First-principles data

[DFT-PBEsol] LaPd5 in P6/mmm, neutral Pd vacancy (8-fold site), 36-site supercell: mean outward shift of the defect site's first shell of neighbours = -0.095 Å, largest shift of a host atom = 0.154 Å
[DFT-PBEsol] InGa2Al2As5 in R3m, (11-20) surface, d_slab = 8.1 Å: surface energy = 0.66 J/m²
[DFT-PBE] Cr in Im-3m, (110) surface, d_slab = 22.1 Å (remark: doubtful): surface energy = 3.25 J/m²; vs observed: Cr (bcc, Im-3m): mean surface energy = 2.2 J/m²
[r²SCAN+rVV10] Y2C, (11-20)-cut slab, approximately 7 Å thick, with Lu on the outermost Y sites: theoretical band gap = 0.00 eV
[PBE+D4] CdZn2S2Te in P3m1, P substituting for S (site 1 of 4), 1 in 12 (remark: doubtful: it includes the strain energy of another functional's geometry): substitution energy = 1.60 eV
[GFN1-xTB (tight binding)] Al3GaP2As2 in Pm: volume = 21.8 Å³ per atom
[DFT-PBE] In3NPAs in P3m1, substitutional O impurity at the N site, 1 of 4 replaced: lattice constant a = 4.118 Å, lattice constant c = 9.941 Å, mean distance from the doped site to its 4 nearest neighbours = 2.570 Å, change in volume per atom = 3.046 %
[DFT (LDA)] BaSrSn2O4 in P2_1: theoretical band gap = 1.63 eV
[DFT-r2SCAN] PbCdSSe in R3m: hole mass (harmonic mean over directions) = 0.372 m_e
[WC] Mo2GaC MAX phase in P6_3/mmc, (0001) biaxial strain ε∥ = +1.2%, ordered-cell indexing: density of states within about 0.4 eV of the Fermi level = 0.583 states/eV per atom
[DFT-PBEsol] WVS4, 2D sheet: formation energy = -0.92 eV per atom
[DFT-PBEsol] TiTaMoSi6 in P2: lattice constant a = 4.686 Å, lattice constant b = 6.494 Å, lattice constant c = 4.697 Å, density = 6.602 g/cm³, mean distance to the nearest neighbour = 2.530 Å, mean distance from Ta to its 10 nearest neighbours = 2.664 Å
[HSE06@PBE] MgLiP in P-62m, (10-10) surface, d_slab = 22.7 Å: theoretical band gap = 1.06 eV; vs observed: bulk MgLiP (cubic MgAgAs type (C1b, half-Heusler), F-43m): band gap = 2.3 eV (powder, 300 K, UV-Vis diffuse reflectance)
[DFT-PBEsol] MgZrNi2In in Cmmm: lattice constant a = 9.636 Å, lattice constant b = 10.07 Å, lattice constant c = 3.390 Å, density = 7.021 g/cm³, mean distance to the nearest neighbour = 2.577 Å, mean distance from Mg to its 6 nearest neighbours = 2.692 Å
[DFT-PBE] NbVO5 in Cc, substitutional N impurity at the O site (site 5 of 5), 5% N substitution: net spin moment of the cell = 0.999 μB
[DFT (LDA)] In2AlAs2Sb in Imm2, (010) surface, 8.7 Å film: electron affinity = 4.19 eV
[PET-MAD-S 1.6 (machine-learned potential)] In2Ga4P3Sb3 in Pmm2, neutral Sb-on-In antisite, 24-atom cell, from the pure elements: formation energy = 1.72 eV
[DFT-PBEsol] In2NP in P3m1, (11-20) surface, d_slab = 5.7 Å: surface energy = 0.65 J/m²
[DFT-PBE] GeSi3C3Sn in P3m1, (11-20) surface, d_slab = 8.5 Å: work function = 4.61 eV
[DFT-PBE] BaMnGe in P4/nmm, (100) surface, d_slab = 3.9 Å: theoretical band gap = 0.00 eV
[r²SCAN+D3(BJ)] B4N3P in R-3m, 2D sheet, 2 monolayers: ionization energy = 6.23 eV
[vdW-DF-cx] L12 Ni3Fe in Pm-3m, (111) surface, d_slab = 8.2 Å: density of states within about 0.2 eV of the Fermi level = 0.869 states/eV per atom, spin polarisation near the Fermi level = -67.87 %, largest spin moment on one atom = 2.915 μB
[r²SCAN+D3(BJ)] beta-PbO in Pbcm: electron effective mass = 0.34 electron masses
[DFT-PBE] mohite (Cu2SnS3): volume = 20.7 Å³ per atom; vs observed: volume = 20.11 Å³/atom (diffraction)
[PBE+D3(BJ)] Hg2PBr in R3m, 2D sheet, 3 monolayers: density of states within about 0.2 eV of the Fermi level = 0.118 states/eV per atom
[optB86b-vdW] hexagonal CrSi2, (0001) surface, d_slab = 6.3 Å: work function = 4.42 eV; vs observed: CrSi2 (P6222): work function = 3.78 eV
[PET-OMat-S (machine-learned potential)] Ta2V3Si in P6_3/mmc, (10-10) surface, d_slab = 12.7 Å: surface energy = 2.60 J/m²
[DFT (LDA)] CuSnO2 in P4mm, sheet, 3 layers (remark: doubtful): work function = 5.38 eV
[DFT-PBE] SrCaSn in Pnma, (010) surface, d_slab = 10.3 Å (remark: doubtful: it includes the strain energy of another functional's geometry): surface energy = 0.68 J/m²
[PBE+D3] AuCuSb2, (10-10)-cut slab, approximately 11 Å thick, with In on the outermost Sb sites: work function = 4.01 eV
[DFT-PBEsol] Mg4AsBr3Cl2 in P-62m: mean electronic relative permittivity = 3.920, long-wavelength refractive index (mean over directions) = 1.980
[PBE0@PBE] Zr2SSe3 in Cm: theoretical band gap = 1.93 eV